Q: What does DFT-LDA give for TiRuAl2 [Fm-3m] (at the lattice parameters of TiAgAl2)?
A: The magnetic moment is 0.00 μB/atom.

Task: estimate the DFT-LDA result for Co6In2CN [Fm-3m].
Answer: magnetic moment 0.00 μB/atom

Task: estimate the HISS result for Fe2Ni2Al [R-3m].
Answer: magnetic moment 1.49 μB/atom

Task: estimate the DFT (r2SCAN) result for Ba2CrTaSO5 [I4mm] (remark: not the ground state).
Answer: magnetic moment 0.30 μB/atom

Q: What does vdW-DF2 give for La6MnZnN2 [I4/mmm] ((110)-plane biaxial strain: +1.2%)?
A: The magnetic moment is 0.34 μB/atom.

Task: estimate the PBEsol+SOC result for Mn2FeSn [F-43m].
Answer: magnetic moment 1.99 μB/atom
Measurements on Mn2FeSn (alloy, P63/mmc) find a saturation moment per atom of 1.045 μB (5 K, neutron powder diffraction).

Q: What does TPSS give for VIrO4 [Cmmm]?
A: The magnetic moment is 0.12 μB/atom.

Q: What does DFT (r2SCAN) give for MnIrTe [F-43m]?
A: The magnetic moment is 1.35 μB/atom.